Calculated properties

NiHfAs2 [Pnma, No. 62] by GGA-PBEsol => V/N 16.1 Å^3/atom
Sc9Bi3C2N [P-3m1] by HSEsol => V/N 18.1 Å^3/atom
LuScB2O6 [R-3, No. 148] by SCAN+rVV10 => V/N 10.5 Å^3/atom
Sr2NiMoO6 [Fm-3m] by AM05 => V/N 12.0 Å^3/atom; vs experiment: Sr2NiMoO6 (I4/m): volume = 12.16 Å³/atom (diffraction)
Sr4Li3AgTe4F4 [I-42m, No. 121] by PET-MAD-S 1.6 (machine-learned potential) => V/N 22.3 Å^3/atom
CsAlBiH [P3m1, No. 156] by HISS+SOC => V/N 30.0 Å^3/atom
CsTaP2O8 [C2/m, No. 12] by r2SCAN+rVV10 => V/N 16.3 Å^3/atom
AuCrTe2 [R-3m, No. 166] by PET-OMat-S (machine-learned potential) => V/N 28.7 Å^3/atom